1. O3 Sb1 Tl1 (R3m): HSEsol energy of formation -1.24 eV/atom
2. Lu1 Ru4 Sc1 W1 Zr1 (R3m): DFT-r2SCAN net moment 0.00 μB/atom
3. Cu1 Mn2 Ni1 S4 (I4̄2m): DFT-r2SCAN density 3.96 g/cm³, energy above competing phases 30 meV/atom, cohesive energy 4.08 eV/atom
4. Ag1 K1 S3 Te1 (P2₁/c): r2SCAN+rVV10 volume 25.9 Å³/atom
5. Be1 Cu2 Si1 Te4 (Pc): r2SCAN+rVV10 energy of formation -0.18 eV/atom
6. NaNi2ScO6 (Cc): r2SCAN+U+rVV10 calculated least direct gap 1.91 eV
7. Ge1 Pt1 Te1 (P2₁3), elements: metals: r2SCAN+rVV10 energy of the cheapest swap of two unlike atoms 0.58 eV
8. In1 Mn2 N1 (P6₃/mmc): DFT-r2SCAN states at Fermi level 0.26 per eV per atom
9. Cs1 Ga4 Pt3 (P4/mmm): DFT-r2SCAN shear modulus 13.5 GPa, Young's modulus 36 GPa
10. In1 Sb1 Se1 (Pm): DFT-r2SCAN electronic permittivity by r2SCAN 7.80
11. O4 Ru1 (I4̄3m): DFT-PBEsol bulk modulus 3 GPa
12. C3 Ti2 Zr1 (P3̄m1), Cu at infinite dilution: DFT-r2SCAN heat of solution of Cu 1.65 eV, heat of solution of Cu at saturation 1.65 eV, change of volume by one atom of Cu 10.1 Å³, excess of the heat at saturation over that from the element 0.00 eV
13. Sc5Pt2In4 (Pbam), (100) surface: DFT-r2SCAN work function 3.64 eV
14. HgBe4Te5 (C222), (150) surface: r2SCAN+rVV10 surface energy 0.46 J/m2
15. As8 In2 Mg3 Sn3 (P4̄2m): r2SCAN+rVV10 shear modulus 23 GPa, Young's modulus 61 GPa
16. Ba1 Ga3 Ru1 (Pm3̄m): DFT-r2SCAN net moment 0.00 μB/atom
17. Fe4Pd4B (I4/mmm), (211) surface: DFT-r2SCAN surface energy 1.68 J/m2
18. Be2 Cd1 Te4 Zn1 (I4̄): DFT-HSE06 calculated band gap 2.79 eV
19. 1T-PtS₂: r2SCAN+rVV10 density 7.68 g/cm³, energy above competing phases -100 meV/atom, cohesive energy 4.51 eV/atom; vs measured: density 7.85 g/cm³ (300 K), cohesive energy 4.25 eV per atom (heats of formation)
20. As1 Pd3 S5 (P2₁2₁2₁): DFT-r2SCAN energy of formation -0.32 eV/atom
21. rutile GeO₂: r2SCAN+rVV10 shear modulus 150 GPa, Young's modulus 376 GPa; vs measured: shear modulus 150.8 GPa (rutile structure, 298 K, isotropic average), Young's modulus 378 GPa (tetragonal, isotropic average)
22. Cu3 O19 Ta7 (P6₃/m), NM calculation: DFT-r2SCAN calculated least direct gap 1.54 eV
23. Cs2MgBr2Cl2 (I4/mmm): r2SCAN+rVV10 net moment 0.00 μB/atom
24. Li2 Mg3 N10 W5 (Cmcm): DFT-r2SCAN bulk modulus 247 GPa
25. MnRuGa2 (I4/mmm), neutral Mn vacancy: DFT-r2SCAN change of the net moment by a vacancy 4.45 μB
26. Ca1 Cl8 H32 Mn1 N16 Zn2 (P2/m): r2SCAN+rVV10 energy of formation -0.55 eV/atom
27. Ac1 Al8 Sr3 (Pmma): DFT-r2SCAN energy above competing phases 29 meV/atom, states at Fermi level 0.30 per eV per atom
28. Al1 Ge3 Pt3 Ti2 (P3m1): DFT-r2SCAN volume 17.5 Å³/atom
29. N24 P7 Re1 Zn16 (Pm): r2SCANh energy of formation -0.49 eV/atom
30. Hg1 Lu2 S2 Se2 (R3̄m): DFT-HSE06 calculated band gap 2.09 eV
31. Ca1 Ge2 O5 (P1̄): DFT-r2SCAN volume 11.4 Å³/atom; vs measured: volume 11.35 Å³/atom (diffraction)
32. ZnIn2SiN4 (Pna21): DFT-r2SCAN density 6.20 g/cm³, energy above competing phases 30 meV/atom, cohesive energy 4.25 eV/atom